Computed values

When Cd3SeTe2 (space group No. 44) (+1.5% biaxial strain in the (010) plane, other dimensions held) is calculated with r²SCAN+rVV10, the calculated Eg^dir is 0.927 eV.
We ran GW (G0W0 from PBE) on CsMgBi (space group No. 129) and found that its calculated Eg^dir is 1.080 eV.
We ran DFT (PBEsol) on MoWS4 (space group P-6m2) (-0.5% biaxial strain in the (0001) plane) and found that its calculated Eg^dir is 1.612 eV. When unstrained Mo0.5W0.5S2 (alloy, 2H, P63/mmc) is measured, the smallest direct gap is 1.94 eV (80 K, reflectance spectroscopy).
We ran DFT (PBEsol) on gamma-CuBr (space group No. 216) and found that its calculated Eg^dir is 0.419 eV. Experiment gives CuBr (F-43m) a band gap of 2.94 eV (cubic, 300 K, direct).
When SnPbSSe (space group No. 6) (-1.5% uniaxial strain along [010]) is calculated with DFT-LDA, the calculated Eg^dir is 0.756 eV.
We ran DFT-LDA on 2H-GaS and found that its calculated Eg^dir is 1.417 eV. In the lab, GaS (P63/mmc) shows a smallest direct gap of 3.1 eV (hexagonal layered).
We ran GW (G0W0 from PBE) on tetragonal PbTiO3 (space group P4mm) (+1.5% uniaxial strain along [110], other dimensions held) and found that its calculated Eg^dir is 4.590 eV.
When cubic perovskite MgTiO3 is calculated with GW (G0W0 from PBEsol), the calculated Eg^dir is 3.180 eV. Measurements on MgTiO3 (R-3) find a band gap of 3.7 eV (298 K).